First-principles data

## Li4ZrTiSi2O10 (P4mm), -1.2% biaxial strain in the (001) plane
DFT-PBEsol results
a-axis length: 6.511 Å
lattice constant c: 4.425 Å
density: 3.390 g/cc
average nearest-neighbor distance ⟨dNN⟩: 1.768 Å
shortest Ti–neighbor distance in the first coordination shell: 1.703 Å
maximum first-shell Ti–neighbour separation r_max: 1.703 Å

## B2 ZrRu, at 5 GPa
DFT-PBEsol results
a-axis length: 3.207 Å
density: 9.683 g/cc
average nearest-neighbor distance ⟨dNN⟩: 2.777 Å
shortest Ru–neighbor distance in the first coordination shell: 2.777 Å
maximum first-shell Ru–neighbour separation r_max: 2.777 Å
ΔV/V0: -2.349 %
lab value: ZrRu (Pm-3m) at ambient pressure: a = 3.25 Å (diffraction)

## In2Ga3AlSb6 (Pmm2), +2.4% biaxial strain in the (100) plane
DFT-PBEsol results
a-axis length: 4.355 Å
b: 13.62 Å
lattice constant c: 6.410 Å
density: 5.226 g/cc
average nearest-neighbor distance ⟨dNN⟩: 2.713 Å
shortest In–neighbor distance in the first coordination shell: 2.816 Å

## NaLiSe2 (sodium lithium selenide) (P63/mmc, no. 194)
DFT-r2SCAN results
a-axis length: 4.487 Å
lattice constant c: 10.23 Å
density: 3.498 g/cc
average nearest-neighbor distance ⟨dNN⟩: 2.681 Å

## VPdGe (P4/nmm)
DFT-r2SCAN results
a-axis length: 3.669 Å
lattice constant c: 6.619 Å
density: 8.570 g/cc
average nearest-neighbor distance ⟨dNN⟩: 2.585 Å

## cubic BaNbO3
DFT-PBE results
a-axis length: 4.121 Å
density: 6.602 g/cc
average nearest-neighbor distance ⟨dNN⟩: 2.231 Å
lab value: a = 4.085 Å (perovskite, first of two samples, powder diffraction)

## palladosilicide (Pd2Si)
DFT-PBEsol results
a-axis length: 6.480 Å
lattice constant c: 3.432 Å
density: 9.616 g/cc
average nearest-neighbor distance ⟨dNN⟩: 2.459 Å
shortest Si–neighbor distance in the first coordination shell: 2.411 Å
maximum first-shell Si–neighbour separation r_max: 2.631 Å
lab value: a = 6.496, c = 3.433 Å (Fe2P type), density 9.59 g/cm³

## Sr2NbWO6 (strontium niobium tungsten oxide) (P4/m, no. 83), at 12 GPa
DFT-r2SCAN results
a-axis length: 5.554 Å
lattice constant c: 3.957 Å
density: 7.455 g/cc
average nearest-neighbor distance ⟨dNN⟩: 2.106 Å
shortest O–neighbor distance in the first coordination shell: 1.970 Å
maximum first-shell O–neighbour separation r_max: 1.982 Å

## layered LiCoO2 (R-3m), +1.5% uniaxial strain along [0001]
DFT-PBE results
a-axis length: 2.842 Å
lattice constant c: 14.22 Å
density: 4.903 g/cc
average nearest-neighbor distance ⟨dNN⟩: 1.981 Å
shortest Li–neighbor distance in the first coordination shell: 2.122 Å
maximum first-shell Li–neighbour separation r_max: 2.122 Å
lab value: unstrained LiCoO2 (R-3m): a = 2.815, c = 14.05 Å; unstrained LiCoO2 (layered rhombohedral, R-3m): density 5.05 g/cm³

## Mn-Ga-Al compound Mn2GaAl (Pmmm, no. 47), nonmagnetic calculation
DFT-PBE results
a-axis length: 2.939 Å
b: 2.939 Å
density: 6.868 g/cc
average nearest-neighbor distance ⟨dNN⟩: 2.524 Å

## EuSrNb4O12 (Amm2)
PBE+U results
a-axis length: 7.960 Å
b: 7.903 Å
lattice constant c: 8.220 Å

## Rb4TiPtBr12 (rubidium titanium platinum bromide) (P-3m1, no. 164)
DFT-PBEsol results
a-axis length: 7.259 Å
lattice constant c: 12.65 Å
density: 4.441 g/cc
average nearest-neighbor distance ⟨dNN⟩: 2.722 Å
shortest Br–neighbor distance in the first coordination shell: 2.473 Å
maximum first-shell Br–neighbour separation r_max: 2.502 Å

## TiO2 (titanium oxide) (P3221, no. 154), uniaxial strain ε = -1.6% along [1-100]
DFT-r2SCAN results
a-axis length: 5.658 Å
lattice constant c: 6.333 Å
density: 2.244 g/cc
average nearest-neighbor distance ⟨dNN⟩: 1.810 Å
shortest Ti–neighbor distance in the first coordination shell: 1.809 Å
maximum first-shell Ti–neighbour separation r_max: 1.813 Å
lab value: unstrained TiO2 (rutile, P42/mnm): density 4.2 g/cm³ (specific gravity)

## Mg6CdZnO8 (magnesium cadmium zinc oxide) (P4/mmm, no. 123), uniaxial strain ε = +2% along [001]
DFT-PBEsol results
a-axis length: 4.302 Å
lattice constant c: 8.752 Å
density: 4.630 g/cc
average nearest-neighbor distance ⟨dNN⟩: 2.123 Å
shortest O–neighbor distance in the first coordination shell: 2.054 Å
maximum first-shell O–neighbour separation r_max: 2.323 Å

## SbNiS3 (C2/m), at 3 GPa
rVV10 results
a-axis length: 6.684 Å
b: 10.62 Å
lattice constant c: 5.970 Å
density: 4.749 g/cc
average nearest-neighbor distance ⟨dNN⟩: 2.369 Å
shortest S–neighbor distance in the first coordination shell: 2.316 Å

## Zn5S4Se (R3m, no. 160), at 6 GPa
DFT-PBEsol results
a-axis length: 3.738 Å
lattice constant c: 45.97 Å
density: 4.783 g/cc
average nearest-neighbor distance ⟨dNN⟩: 2.279 Å
shortest S–neighbor distance in the first coordination shell: 2.261 Å
maximum first-shell S–neighbour separation r_max: 2.281 Å